Simulation summary

Crystal, Symmetry, Case, Method, Remark, Result, observed
AgCuInGaTe4, "I-4, #82", -, "the study of doping limits (r²SCAN+rVV10, against HSE06's band edges)", -, "n-type dopability limit below the conduction-band minimum (CBM) 0.52 eV; p-type pinning level E_pin − E_VBM -0.24 eV; lower of the two doping limits, each measured into the gap from its band edge -0.24 eV", -
YPd4Si2, "P42/mnm, #136", -, r2SCAN, -, shear modulus G 50 GPa; Young's modulus (Y) 135 GPa, -
Ba2SrIrO6, "C2/m, #12", -, r²SCAN+rVV10, -, mean atomic volume 15 Å^3/atom, "Ba2SrIrO6 (R-3m): volume = 15.63 Å³/atom (298 K, diffraction)"
Ni3Pt2Sn4, P3m1, -, r2SCAN, -, bulk modulus B 140 GPa, -
pseudobrookite CoTi2O5, -, (023) facet, r²SCAN+U, -, E_vac − E_VBM 6.3 eV, -
CaAu, "Cmcm, #63", (111) facet, r²SCAN+rVV10, -, work function 3.1 eV, -
ScAl2B6, "P6/mmm, #191", -, r2SCAN, -, mean atomic volume 9 Å^3/atom, -
Nb3C2, "R-3m, #166", -, r2SCAN, -, formation energy -0.6 eV per atom, -
Fe31Ga, "Fm-3m, #225", -, r2SCAN, -, bulk modulus B 179 GPa, -
Ti4CN3, "Pm-3m, #221", -, LDA, -, bulk modulus B 313 GPa, -
Fe65Si63, "Pm-3m, #221", spin-unpolarized, r2SCAN, -, mean atomic volume 10 Å^3/atom, -
Hf2SnP, "P63/mmc, #194", -, r2SCAN, -, mean atomic volume 20 Å^3/atom, -
Ta5Au, Cmmm, (131) surface, PBEsol, -, work function 4.7 eV, -
ordered InTe0.5S0.5, "P-6m2, #187", -, r²SCAN+rVV10, -, formation energy -0.5 eV per atom, -
ordered Hg0.2Cd0.8S, "R3m, #160", -, a search for surface states (r²SCAN+rVV10), may differ on a face or cut of like energy, calculated band gap narrowing due to unoccupied surface states 0.00 eV; calculated band gap narrowing due to occupied surface states 0.00 eV; calculated combined extension of occupied and unoccupied surface states into the gap 0.00 eV, -
Nb2CAs MAX phase, -, -, r²SCAN+rVV10, -, bulk modulus B 221 GPa, "bulk modulus = 224 GPa (295 K, synchrotron X-ray diffraction in a diamond anvil cell to 41 GPa)"
BaZn(CO3)2, "R-3, #148", -, r2SCAN, -, bulk modulus B 81 GPa, -
Tl3BSe3, "P21/m, #11", -, r²SCANh, -, calculated Eg^dir 2.00 eV; calculated Eg (with SOC) 1.60 eV; ρ 7.11 g/cm3; formation energy with respect to competing phases -8 meV per atom, -
LaRhTeO6, "P-31c, #163", neutral O vacancy (V_O), HSE06, -, net moment change per monovacancy (ΔM_vac) 0.00 μB, -
LaNi4Sb3O12, "P1, #1", (-111) facet, r²SCAN+U+rVV10, -, surface energy 1.2 J/m2, -
TlNO3-III, Pnma, -, r2SCAN, -, magnetization M 0.0 μB/atom, -
Na3CoO3, "P-1, #2", -, r²SCAN+U, -, highest magnetic moment on any atom 2.75 μB; magnetization 0.00 T; energetic preference for ferromagnetism over the lowest-lying alternative ordering -3 meV per magnetic atom, -
wolframite-type MgWO4, P2/c, "(010) surface, atoms: as cut, against: InP", "band alignment (HSE06, as a correction to r²SCAN+U)", -, "ΔEc relative to InP (HSE06) 1.95 eV; hole barrier height Φh from InP (HSE06) 1.56 eV; barrier height min(Φe, Φh) from InP at the HSE06 level 1.56 eV", -
ordered Cd0.125Zn0.875S, "F-43m, #216", -, r2SCAN, -, formation energy -0.9 eV per atom, -